DFT results

BaTiO₃ (Amm2, No. 38) by DFT (PBE) -> cell length a 3.982 Å, b lattice parameter 5.808 Å, lattice parameter c 5.860 Å [observed: a = 3.99, b = 5.669, c = 5.682 Å (diffraction, on the paper's own axes)]
Heusler FeCo2Ge (Fm-3m), (110) surface, 8.0 Å film by DFT (PBEsol) -> E_surf 1.89 J m⁻²
HfTiO4 (I-4m2) by rSCAN -> theoretical minimum direct band gap 2.810 eV
ordered K₀.₅Na₀.₅MgAs (Pmm2, No. 25), substitutional sulfur on the arsenic site (site 2 of 2), 1-in-8 doping, with -1.5% equibiaxial strain parallel to (100) by WC (remark: doubtful: it includes the strain energy of another functional's geometry) -> substitution energy -0.41 eV
GdFeO3-type BaZrS₃ (100) surface, t_film = 3.5 Å by HSE06@PBE -> electron affinity χ 3.46 eV
CuPt-type In₀.₅Ga₀.₅P (11-20) surface, t_film = 6.1 Å by DFT (PBEsol) -> electron affinity χ 4.79 eV
TiOBr (Pmmn, No. 59), nanosheet, layer count 1 by DFT-LDA -> work function Φ 5.13 eV
zinc-blende BAs by DFT-LDA -> average volume per atom 13.2 Å³ per atom [observed: volume = 13.63 Å³/atom (diffraction)]
BN (Fmm2, No. 42), nanosheet, 5-layer stack by rev-vdW-DF2 -> mean NN distance 1.449 Å, height difference Δz between the highest and lowest atoms 13.07 Å, average interlayer spacing 3.266 Å
ordered LiAl₀.₅Ga₀.₅O₂ (Pc, No. 7) by r2SCAN meta-GGA -> E_f -2.64 eV/atom
ZrTiN₂O (010) surface (Cc, No. 9), t_film = 5.4 Å by MACE-MPA-0 (machine-learned potential) -> E_surf 1.28 J m⁻²
Ti₂CrN₃ (010) surface (Immm, No. 71), t_film = 4.2 Å by DFT (PBE) -> mean NN distance 2.039 Å, separation of the film's two opposite outermost atomic planes 2.443 Å, min. internuclear distance 2.010 Å
LuAl₃ (0001) surface (P6₃/mmc, No. 194), t_film = 6.9 Å by MACE-MPA-0 (machine-learned potential) -> E_surf 1.11 J m⁻²
ordered Mo₀.₅W₀.₅Te₂ (C2/m, No. 12) by PBE0@PBE -> theoretical energy band gap 1.81 eV
ordered Mg₀.₅Zn₀.₅Se (11-20) surface (P3m1, No. 156), t_film = 10.2 Å by DFT (PBEsol) -> mean NN distance 2.445 Å, separation of the film's two opposite outermost atomic planes 8.676 Å, min. internuclear distance 2.364 Å
MgCuAl2 (Cmcm) by DFT (PBEsol) -> cell length a 3.955 Å, b lattice parameter 9.220 Å, lattice parameter c 7.106 Å, theoretical density 3.635 g cm⁻³, mean NN distance 2.528 Å, min. internuclear distance 2.494 Å [observed: a = 4.012, b = 9.265, c = 7.124 Å (diffraction, on the paper's own axes)]
BaSrCuO₃ (010) surface (Imm2, No. 44), t_film = 6.0 Å by DFT-LDA -> mean NN distance 2.100 Å, separation of the film's two opposite outermost atomic planes 3.945 Å, min. internuclear distance 1.855 Å
ordered YTa₀.₅Nb₀.₅O₄ (C2, No. 5) by r2SCAN meta-GGA -> εs 19.2
Hf₂TiC₃ (001) surface (I4/mmm, No. 139), t_film = 13.5 Å by DFT (PBEsol) -> density of electronic states g(E) within roughly 0.2 eV on either side of the Fermi level 0.160 states/eV per atom
LiSnSb (100) surface (Cmc2₁, No. 36), t_film = 8.5 Å by DFT (PBE) -> ionization potential 4.22 eV
InCu₃O₂ (0001) surface (R-3m, No. 166), t_film = 9.8 Å by MACE-MPA-0 (machine-learned potential) -> E_surf 0.10 J m⁻²
monoclinic KO₃Cl (010) surface, t_film = 5.6 Å by r2SCAN meta-GGA -> E_surf 0.23 J m⁻²
ordered PbS₀.₅Se₀.₅ (11-20) surface (R-3m, No. 166), t_film = 4.3 Å by SevenNet-0 (machine-learned potential) -> E_surf 0.15 J m⁻²
Pd₂Ni₅ (100) surface (C2/m, No. 12), t_film = 4.2 Å by DFT-LDA -> density of electronic states g(E) within roughly 0.2 eV on either side of the Fermi level 1.883 states/eV per atom, near-EF spin polarization -72.82 %, max. atomic spin moment ms 0.753 μ_B